First-principles data

X2 phase Y$_2$SiO$_5$ / revPBE / ΔH$_f$: -3.21 eV atom⁻¹; vs experiment: formation enthalpy = -2868 kJ/mol (high-temperature drop solution calorimetry)
CsErZnSe$_3$ in Cmcm, structure relaxed with r2SCAN+rVV10 / DD-RSH-CAM (remark: 4f levels left out) / calculated band gap: 3.64 eV; vs experiment: optical gap = 2.56 eV (for the face normal to the 10.9 Å axis, at an unstated temperature, by optical absorption, on a single crystal)
brucite (Mg(OH)$_2$) / PBE (remark: without LO-TO splitting) / highest phonon wavenumber at q = 0 (without LO–TO splitting): 3734 1/cm; vs experiment: highest zone-centre phonon = 3696 cm⁻¹ (brucite, powder, FTIR)
tetragonal zircon BiVO$_4$ / BEEF-vdW / cell volume per atom: 15.0 Å³/atom; vs experiment: volume = 14.63 Å³/atom (diffraction)
KEuGeS$_4$ in P2$_1$ / r²SCAN+rVV10 / cell volume per atom: 25.6 Å³/atom; vs experiment: volume = 25.33 Å³/atom (167 K, diffraction)
Mn$_3$Sn in P6$_3$/mmc / rev-vdW-DF2 / aggregate shear modulus: 54.0 GPa / isotropic Young's modulus: 141 GPa / isotropic Poisson's ratio: 0.309 / C$_{11}$: 223 GPa / C$_{12}$: 90.2 GPa / C$_{13}$: 60.9 GPa; vs experiment: C13 = 18.1 GPa (hexagonal kagome, antiferromagnetic, single crystal, 300 K, resonant ultrasound spectroscopy)
rhombohedral KIO$_3$ / PBE / ion-clamped dielectric constant: 3.45
B2 RuGa / revPBE / cell length a: 3.042 Å; vs experiment: a = 3.01 Å (CsCl type)